DFT results

Within DFT (PBEsol), Fr2NbSeCl5 [I4mm] (-1.5% uniaxial strain along [001]) is found to have an ε(0) of 7. Within DFT (r2SCAN), CdLa2PbO6 [R3] is found to have an ε(0) of 19. CaCu2SiTe4 [I-42m] was studied in DFT (r2SCAN), where its ε(0) equals 11. Within DFT (r2SCAN), Ag2CdI4 [P-42m] is found to have an ε(0) of 7. Within DFT (PBEsol), Lu2NbVO8 [I-4] is found to have an ε(0) of 18. zinc-blende ZnS [F-43m] (+1% uniaxial strain along [001]) was studied in DFT (PBEsol), where its ε(0) equals 9. Experimentally, unstrained ZnS (cubic, F-43m) has a static permittivity of 8.4. Within DFT (PBEsol), K2MgGeSe2S2 [C2] is found to have an ε(0) of 9. KBrCl2 [R-3m] was studied in DFT (PBEsol), where its ε(0) equals 6. K2Li4LaAcAs4 [C2/m] (+0.5% biaxial strain in the (001) plane) was studied in DFT (PBEsol) (remark: doubtful), where its ε(0) equals 21. MgZn2SeTe2 [Imm2] was studied in DFT (PBEsol), where its ε(0) equals 10. Within DFT (r2SCAN), InGa3P4 [P3m1] (-2.4% biaxial strain in the (10-10) plane) (remark: doubtful) is found to have an ε(0) of 11. Within DFT (PBEsol), SrZrO2Te [P4mm] is found to have an ε(0) of 18. Within DFT (r2SCAN), SrPbTeO6 [P312] (+4.5% shear strain between [0001] and [11-20]) is found to have an ε(0) of 11. Within DFT (PBEsol), RbK4CuO2Se [P4/mmm] (remark: doubtful) is found to have an ε(0) of 8. ZnSe (+3% uniaxial strain along [001]) was studied in DFT-LDA (remark: doubtful), where its ε(0) equals 10. Experimentally, unstrained ZnSe (zincblende, F-43m) has a static permittivity of 9.2. Within DFT (r2SCAN), KRb3Pt2H4 [P-4m2] (-2.4% uniaxial strain along [100], other dimensions held) is found to have an ε(0) of 6. LiBa2AgBr6 [R3] was studied in DFT (PBEsol), where its ε(0) equals 9. TiSiC2 [R3m] was studied in DFT (PBEsol), where its ε(0) equals 20. Within DFT (PBEsol), GeO2 [Pna21] (-0.5% uniaxial strain along [100]) is found to have an ε(0) of 5. Measurements on unstrained GeO2 (P42/mnm) find a static permittivity of 14.5 (single crystal, in the basal plane, infrared reflectance). Within DFT (r2SCAN), InGa2Al2N5 [Cm] is found to have an ε(0) of 10. Within DFT (r2SCAN), BaCaAg2Te2F2 [P4mm] is found to have an ε(0) of 16. SrCaGe2Se4 [P2/m] (-1.2% biaxial strain in the (001) plane) was studied in DFT (PBEsol), where its ε(0) equals 49. BaPdO3 [C2/m] was studied in DFT (PBEsol), where its ε(0) equals 19. Within DFT (PBEsol), BaCaY4O8 [F-43m] is found to have an ε(0) of 15. AgTlSnClF5 [P1] was studied in DFT (PBEsol), where its ε(0) equals 9. Within DFT (PBEsol), LiGaSTe [Cc] is found to have an ε(0) of 10. Within DFT (r2SCAN), Ga2Se5 [I4/m] is found to have an ε(0) of 25. In2Ga4AlP7 [Imm2] (-1% uniaxial strain along [100]) was studied in DFT (PBEsol) (remark: doubtful), where its ε(0) equals 13. Within DFT (PBEsol), Ti4Pt4Ge3Si [Pmm2] (remark: doubtful) is found to have an ε(0) of 24. Within DFT (PBEsol), KBe2BO3F2 [R32] is found to have an ε(0) of 6. Ba2HfS4 [I4/mmm] (-1.5% biaxial strain in the (001) plane) was studied in DFT (r2SCAN) (remark: doubtful), where its ε(0) equals 27. Within DFT (PBEsol), 6H-SiC (-1% biaxial strain in the (10-10) plane) is found to have an ε(0) of 11. Experiment gives unstrained SiC (6H, P63mc) a static permittivity of 9.6 (298 K).